r2SCAN run on ordered ZnSe0.6Te0.4 [No. 160], neutral Te self-interstitial, 40-atom cell, from the pure elements finished: ΔEf = 3.00 eV
HSE12s run on CaTiIr2Ge(100) surface [No. 119], 6.0 Å film finished: DOS near EF (about ±0.2 eV) = 0.373 states/eV per atom
r2SCAN run on ZrIr5P [No. 123], Hf-on-Zr substitution, 1 in 4 finished: unit-cell parameter a = 3.954 angstrom, c lattice constant = 6.716 angstrom, average bond length at the dopant site (12 nearest neighbors) = 2.791 angstrom, volumetric strain based on volume per atom = -0.148 %
BEEF-vdW run on ZrCo2Ni4(101) surface [No. 139], 7.3 Å film finished: E_vac − EF = 5.00 eV
PBEsol run on GeO2 [Pna21] finished: atomic volume = 15.6 Å3/atom; vs observed: GeO2 (P42/mnm): volume = 9.26 Å³/atom (diffraction)
PBEsol run on TaNb2AlB8 [No. 191], W-on-Ta substitution, 1 in 4 finished: energy of substitution = 1.68 eV
r2SCAN run on Ca2Mg3Ag [No. 194] finished: DOS near EF (about ±0.4 eV) = 0.584 states/eV per atom
HSE06 run on TiPdZnAl(110) surface [No. 216], 6.5 Å film finished: DOS near EF (about ±0.2 eV) = 0.444 states/eV per atom